Simulation summary

orthorhombic Cd₃Se₄TeZn₂ (Imm2) | DD-r2SCANH with spin-orbit coupling | theoretical energy band gap 1.6 eV
tetragonal Hf₂O₆Ti (P4₂/mnm) | DD-RSH-CAM with spin-orbit coupling | theoretical energy band gap 5.5 eV
hexagonal InLi₄Pt (P6/mmm) | r²SCAN | theoretical energy band gap 0.0 eV
Ag2Nb4O11 (Cc) | HSE06 | theoretical energy band gap 3.8 eV; vs experimental value: Ag2Nb4O11 (R3c): band gap 3.1 eV
tetragonal C₅Ti₄V (I4/mmm) | r²SCAN | theoretical energy band gap 0.0 eV
tetragonal Rh₂Si₂Th (I4/mmm) | r²SCAN | theoretical energy band gap 0.0 eV
monoclinic Bi₃O₃₆OsTa₁₂ (Cm) | HSE06 | theoretical energy band gap 2.7 eV
tetragonal Au₂NbTa₂ (I4/mmm) | r²SCAN | theoretical energy band gap 0.0 eV
tetragonal Al₂AsBi (I4̄2d) | an optimally tuned hybrid with spin-orbit coupling | theoretical energy band gap 1.2 eV
ilmenite-type GeMgO₃ | DD-r2SCANH with spin-orbit coupling | theoretical energy band gap 7.6 eV; vs experimental value: GeMgO3 (Pbca): optical gap 5.68 eV (polycrystal, 295 K, diffuse reflectance)
monoclinic O₅Y₂Zr (P2₁/c) | DD-RSH-CAM with spin-orbit coupling | theoretical energy band gap 6.7 eV
trigonal BiMn₂O₆ (P3̄1m) | HSE06 | theoretical energy band gap 0.9 eV
Ba2Ta2O7 (Cmcm) | r2SCAN+rVV10 | theoretical energy band gap 3.4 eV
monoclinic Mg₃₁P₃₂PbRu₃₂ (Cm) | r²SCAN | theoretical energy band gap 0.0 eV
orthorhombic BiCa₂CrO₆ (Cmc2₁) | HSE06 | theoretical energy band gap 2.5 eV
trigonal H₆MgSr₂ (P3̄m1) | r²SCAN | theoretical energy band gap 3.3 eV